Calculations on orthorhombic SnCaSSe (space group #25) with GGA-PBEsol yield an E_f of -1.28 eV atom⁻¹. Calculations on tetragonal Au2Nb2TaHf3 (space group #107) with LDA (remark: doubtful: it includes the strain energy of another functional's geometry) yield an E_f of -0.24 eV atom⁻¹. With WC, we obtain for trigonal Cd2Ag2Ba3As4 (space group #164) an E_f of -0.76 eV atom⁻¹. Calculations on monoclinic GaAl2InN2Sb2 (space group #6) with GGA-PBEsol yield an E_f of -0.22 eV atom⁻¹. With PET-OMat-S (machine-learned potential), we obtain for monoclinic Au8Sr2CaBa (space group #12) an E_f of -0.73 eV atom⁻¹. With r²SCAN, we obtain for trigonal Nb3TiC2P2 (space group #156) an E_f of -1.01 eV atom⁻¹. With LDA, we obtain for NaTlZnS2 (space group C2/m) an E_f of -0.81 eV atom⁻¹. Calculations on hexagonal BiBeLi (space group #186) with r²SCAN yield an E_f of -0.14 eV atom⁻¹. Calculations on triclinic WScLu5O12 (space group #1) with GGA-PBEsol yield an E_f of -3.37 eV atom⁻¹. Calculations on K3Na3Sb2AsH3 (space group R3) with r²SCAN yield an E_f of -0.40 eV atom⁻¹. With LDA, we obtain for D0c AlPt3 an E_f of -0.73 eV atom⁻¹. Experimentally, AlPt3 (P4/mbm) has a formation enthalpy of -280 kJ/mol (quoted from the de Boer 1988 and Pretorius 1991 compilations). Calculations on Rb2PbSe2O8 (space group R-3m) with rVV10 (remark: doubtful: it includes the strain energy of another functional's geometry) yield an E_f of -1.30 eV atom⁻¹. With r²SCAN, we obtain for monoclinic In2CuAgAu2 (space group #5) an E_f of -0.09 eV atom⁻¹. Calculations on tetragonal ZnCu2I4 (space group #111) with AM05 yield an E_f of -0.32 eV atom⁻¹. With r²SCAN, we obtain for orthorhombic ordered Si0.375Ge0.625 (space group #38) an E_f of 0.01 eV atom⁻¹. Calculations on trigonal PbHgSe (space group #156) with optPBE-vdW (remark: doubtful: it relaxed to a cell whose proportions differ from the given one's by over 8%) yield an E_f of -0.30 eV atom⁻¹. Calculations on orthorhombic Ga2B3As3Sb2 (space group #44) with GGA-PBEsol yield an E_f of 0.14 eV atom⁻¹. With MACE-MPA-0 (machine-learned potential), we obtain for Ta2Ti3Mn (space group R-3m) an E_f of -0.03 eV atom⁻¹. With optB88-vdW, we obtain for monoclinic Sn3HgPb2S6 (space group #12) an E_f of -0.56 eV atom⁻¹. Calculations on tetragonal NiCu2W (space group #123) with LDA (remark: doubtful: it includes the strain energy of another functional's geometry) yield an E_f of 0.44 eV atom⁻¹. Calculations on Sn2PbC (space group I-42d) with GGA-PBEsol yield an E_f of 0.67 eV atom⁻¹. Calculations on monoclinic Sn3ZrTe7Se (space group #6) with rVV10 yield an E_f of -0.29 eV atom⁻¹. Calculations on orthorhombic AlSc2N3 (space group #47) with LDA yield an E_f of -1.96 eV atom⁻¹. Calculations on wurtzite beryllium sulphide (space group #186) with rVV10 yield an E_f of -1.21 eV atom⁻¹. Experimentally, BeS (sphalerite, F-43m) has a formation enthalpy of -56.1 kcal/mol (powder). With PET-OMat-S (machine-learned potential), we obtain for monoclinic Ga3InP2Sb2 (space group #5) an E_f of -0.21 eV atom⁻¹. With N12, we obtain for CsNaPdH2 (space group R3m) an E_f of -0.01 eV atom⁻¹. Calculations on orthorhombic In2Ga3As4Sb (space group #44) with r²SCAN yield an E_f of -0.35 eV atom⁻¹. With BEEF-vdW, we obtain for PbAg2SiSTe3 (space group Cm) an E_f of -0.21 eV atom⁻¹. Calculations on tetragonal Co3V2 (space group #139) with GGA-PBEsol yield an E_f of -0.12 eV atom⁻¹. With mBEEF, we obtain for Ga2Al2P3N (space group P3m1) (remark: doubtful: it includes the strain energy of another functional's geometry) an E_f of -0.50 eV atom⁻¹. With r²SCAN, we obtain for tetragonal CuAuCa4 (space group #97) an E_f of -0.32 eV atom⁻¹. With AM05, we obtain for orthorhombic Ag2SiSe3 (space group #44) (remark: doubtful: it includes the strain energy of another functional's geometry) an E_f of -0.21 eV atom⁻¹.